First-principles data

## ordered InP0.5Sb0.5 (11-20) (P3m1, No. 156), t_film = 8.9 Å
DFT (PBE) results
computed lowest direct band-gap energy E_dir: 0.976 eV

## La-Rh-Cd compound La2Rh2Cd (P4/mbm, No. 127), (1 0 0) face, t_film = 11.4 Å
DFT (PBEsol) results
work function: 2.7 eV

## GeTiO3, sheet
DFT (PBEsol) results
electron affinity: 4.0 eV

## ilmenite-type cobalt metatitanate
rigid-ion Morse (force field) results
cell volume per atom: 11 A^3/atom
experiment: volume 10.31 Å³/atom (diffraction)

## NbWS4 (niobium tungsten sulfide) (P-6m2, No. 187), neutral native W interstitial, 24 atoms per supercell, pure elements as reference
optB88-vdW results
remark: doubtful: it includes the strain energy of another functional's geometry
formation energy E_f: 2.3 eV

## Nb2W2MoS10 (niobium tungsten molybdenum sulfide) (Cm, No. 8)
r²SCAN+D3(BJ) results
computed Eg: 0.0 eV

## LiAsSe2 (0 1 0) (Cc, No. 9), t_film = 10.8 Å
HSE06+D3(BJ) results
electron affinity: 4.2 eV

## Ti2Ba2S5O (I4/mmm, No. 139)
MACE-MPA-0 (machine-learned potential) results
Hill shear modulus: 43.05 GPa
polycrystalline Young's modulus (Hill): 108.8 GPa
highest phonon frequency at q = 0 for the cell used in the calculation: 457.6 cm-1
Hill-averaged Poisson ratio: 0.263
longitudinal wave speed cL in a polycrystal: 5.568 km s⁻¹
polycrystalline transverse sound velocity: 3.157 km s⁻¹